Q: What does HSE06 give for CaMg2S3 in P-3m1, no. 164?
A: The calculated band gap is 3.85 eV.

Q: What does VASP (PBEsol with hybrid band edges) give for GaAs-based alloy (AlAs fraction: 35%, dopant: Be, doping level: 10^19.83/cm³, growth temp.: 875 °C, anion share: 0.6)?
A: The log10 of the holes per cm³ is 19.54, the acceptor level is 0.0373 eV and the supersaturation is -0.0466 eV.

Task: estimate the r2SCAN result for the (100) surface of SrNi4Al in Cmmm, no. 65 (spin-unpolarized).
Answer: surface energy 1.42 J/m2

Task: estimate the PBE result for Zr3In in Pm-3m, no. 221.
Answer: magnetic moment 0.00 μB/atom

Task: estimate the r2SCAN ΔSCF with a full core hole result for the Si–NH–Si(O)(O) dimer functionalized with HO– (left) and –OH (right) at +0.5% applied strain.
Answer: O 1s shift -0.35 eV and Si 2p shift of the right atom 3.38 eV

Task: estimate the r2SCAN+rVV10 result for high-temperature monoclinic BiPO4.
Answer: magnetic moment 0.00 μB/atom

Task: estimate the r2SCAN result for anatase TiO2.
Answer: density 3.88 g/cm³ and cohesive energy 6.78 eV/atom
Measurements on it find a density of 3.84 g/cm³ (anatase, theoretical density) and a cohesive energy of 6.5625 eV per atom (anatase, 0 K).

Q: What does r2SCAN give for Lu3CSb in Pm-3m?
A: The magnetic moment is 0.00 μB/atom.

Task: estimate the r2SCAN+rVV10 result for BaIr2Ge2 in I4/mmm, no. 139.
Answer: magnetic moment 0.00 μB/atom

Q: What does r2SCAN give for the (001) surface of SrSm2S2F4 in P4/nmm, no. 129 (terminated at a different atomic plane)?
A: The surface energy is 0.46 J/m2.

Q: What does PBEsol give for H/OLi/SH-functionalized 3C-SiC(111) (Si face, 1/3 coverage each, ε = −3%) (remark: counted from the hydrogen-terminated face)?
A: The added surface stress is -0.488 N/m.

Q: What does VASP (PBEsol with hybrid band edges) give for a crystal of silicon grown at 720 °C with gallium impurities at a density of 10^17.5 cm⁻³?
A: The log10 of the holes per cm³ is 17.44 and the acceptor level is 0.0431 eV.

Task: estimate the r2SCAN result for Th2Pb2C in P-3m1, no. 164.
Answer: magnetic moment 0.00 μB/atom

Q: What does r2SCAN give for the (0001) surface of W12HgC11 in P-6m2, no. 187 (terminated at a different atomic plane)?
A: The surface energy is 1.50 J/m2.

Task: estimate the r2SCAN result for Cs2Pd3Bi in R-3m, no. 166.
Answer: volume 26.2 Å³/atom

Task: estimate the r2SCAN+rVV10 result for CsSbO2 in C2/c, no. 15.
Answer: density 5.16 g/cm³, energy above competing phases -39 meV/atom and cohesive energy 4.00 eV/atom

Task: estimate the r2SCAN result for Ba2FeCrO8 in P2_1/m, no. 11.
Answer: volume 15.3 Å³/atom

Q: What does r2SCAN+U ΔSCF, scaled to measurement give for hexagonal K2SiF6 in P6_3mc, no. 186?
A: The estimated energy of Eu²⁺'s lowest 4f-5d absorption is 3.87 eV.

Q: What does r2SCAN+rVV10 give for ThAuGe in P6_3/mmc, no. 194?
A: The formation energy is -0.80 eV/atom.

Task: estimate the r2SCAN result for the (100) surface of TbIrSi3 in I4mm, no. 107.
Answer: work function 4.30 eV

Q: What does r2SCAN+rVV10 give for PtW2Mo6Se16 in P3m1, no. 156?
A: The density is 7.72 g/cm³, the energy above competing phases is 82 meV/atom and the cohesive energy is 4.70 eV/atom.

Q: What does r2SCAN give for ScThAsTe2 in Cmcm, no. 63?
A: The bulk modulus is 64 GPa, the shear modulus is 35 GPa and the Young's modulus is 90 GPa.

Q: What does r2SCAN give for LiAlS2 in P3m1, no. 156?
A: The volume is 19.8 Å³/atom.

Task: estimate the PBEsol result for CsLaRh4As4 in P4/mmm, no. 123.
Answer: formation energy -0.75 eV/atom

Q: What does r2SCAN+rVV10 give for ThOs in Cmcm, no. 63?
A: The formation energy is -0.26 eV/atom.

Q: What does r2SCAN+U give for Hg2CrO5 in P2_1/c, no. 14?
A: The magnetic moment is 0.00 μB/atom.

Q: What does r2SCAN+rVV10 give for Sc2O2S in P-3m1, no. 164?
A: The magnetic moment is 0.00 μB/atom.

Task: estimate the r2SCAN result for Pt2InSb in Pmmn, no. 59.
Answer: volume 20.4 Å³/atom

Q: What does r2SCAN give for α-quartz SiO2?
A: The volume is 12.6 Å³/atom.
In the lab, it shows a volume of 12.55 Å³/atom (diffraction).

Q: What does r2SCAN give for M'-YTaO4?
A: The density is 7.52 g/cm³, the energy above competing phases is -65 meV/atom and the cohesive energy is 7.44 eV/atom.
In the lab, YTaO4 (M' monoclinic, P2/c) shows a density of 7.55 g/cm³ (lightly doped phosphor).

Task: estimate the r2SCAN (on a learned potential's structures, which DFT didn't relax again where its forces were small, with any size correction from that potential's own relaxations) result for n = 2 Ruddlesden–Popper Sr3Ti2O7 (ion: H, by: interstitial, directions: 3).
Answer: migration barrier for interstitial H in all three directions 0.92 eV

Q: What does r2SCAN give for TlRhSe2 in R-3m, no. 166?
A: The formation energy is -0.47 eV/atom.